Sc2TiPt3 in Immm
functional: DFT (r2SCAN)
elongation of the equilibrium morphology: 1.13
flatness of the crystal's equilibrium form: 1.097
surface area fraction of the dominant form on the equilibrium crystal shape: 38 %
mean specific surface energy of the Wulff polyhedron: 1.55 J m⁻²
formation energy of a 5-nanometer particle: -1.004 eV per atom
particle sphericity from the Wulff construction: 0.92

Y3Ni4P4 in Immm, #71
functional: DFT (r2SCAN)
net magnetization: 0.00 μB/atom

K3SmCl6 in R3, #146
functional: r2SCAN+rVV10
calculated density: 2.46 g cm⁻³
energy relative to competing phases: 54 meV/atom

Ni8Zn in P-1, #2
functional: r2SCAN+rVV10
formation energy per atom: -0.04 eV per atom

ZrGe2 in Cmcm, #63, (131)-oriented surface
functional: r2SCAN+rVV10
workfunction: 4.37 eV

KTl2CuO2 in Pnnm, #58
functional: r2SCAN+rVV10
elongation of the equilibrium morphology: 1.34
flatness of the crystal's equilibrium form: 1.35
surface area fraction of the dominant form on the equilibrium crystal shape: 41 %
mean specific surface energy of the Wulff polyhedron: 0.32 J m⁻²
formation energy of a 5-nanometer particle: -0.786 eV per atom
particle sphericity from the Wulff construction: 0.85

olivine-type CaYGaO4
functional: DFT (r2SCAN)
V/N: 14.1 Å³ per atom

AlPO4 in P21, #4
functional: r2SCAN+rVV10
V/N: 14.6 Å³ per atom
experiment: AlPO4 (P3221): volume = 12.88 Å³/atom (298 K, diffraction)

Co8Ni3 in C2/m
functional: DFT (r2SCAN)
formation energy per atom: 0.00 eV per atom

InAl2N3 in Cmc21, #36
functional: DFT (r2SCAN)
theoretical bandgap energy: 2.75 eV

MgHf3N in Cmcm, #63, (010)-oriented surface
functional: DFT (r2SCAN)
workfunction: 3.53 eV

Gd2MoO6 in I41/acd
functional: r2SCAN+U
theoretical bandgap energy: 2.80 eV
experiment: Gd2MoO6 (C2/c): band gap = 3.28 eV (powder, absorption edge from reflection spectrum)

BaSr4O5 in C2/m, #12, (31-2)-oriented surface
functional: HSE06, as a correction to r2SCAN+rVV10
ionization energy I from DFT-HSE06: 4.45 eV
depth of the HSE06 conduction band edge below the vacuum level at the most stable surface: 0.06 eV

Pt3Sn2 in Cmcm
functional: DFT (r2SCAN)
formation energy per atom: -0.50 eV per atom

Sc6Ru7Al16 in Fm-3m, #225
functional: r2SCAN+rVV10
bulk elastic modulus: 142 GPa

Ti3GaC in Pm-3m, #221, (110)-oriented surface
functional: DFT (PBEsol)
γ_surf: 2.54 J m⁻²

zincblende GaSb
functional: hybrid DFT (HSE06)
theoretical bandgap energy: 0.86 eV
experiment: band gap = 0.7 eV (zincblende, 300 K)

Ca2Sn2O5Cl2 in I4/mmm
functional: hybrid DFT (HSE06)
theoretical smallest direct gap: 3.98 eV
bandgap calculated with spin–orbit coupling (SOC): 3.35 eV

tetragonal SrCuO2
functional: DFT (r2SCAN)
bulk elastic modulus: 124 GPa

Ba3Mg2Bi4 in C2/m, #12, (20-1)-oriented surface, another termination
functional: r2SCAN+rVV10
γ_surf: 0.57 J m⁻²

BaMg5Ga2 in Immm, #71, (110)-oriented surface
functional: DFT (r2SCAN)
workfunction: 2.81 eV

Pu5Ru2Pt in I4/mcm, #140
functional: DFT (r2SCAN)
calculated density: 15.18 g cm⁻³
energy relative to competing phases: 42 meV/atom
crystal binding energy relative to isolated atoms: 4.72 eV per atom
total density of states (TDOS) at E_F: 1.16 per eV per atom

K2Li3FeO4 in P21/c, #14
functional: r2SCAN+U
V/N: 12.4 Å³ per atom

Ta4Nb2W3 in I4/mmm, #139, (001)-oriented surface, slab: large
functional: RPBE
CO adsorption energy (RPBE): -3.272 eV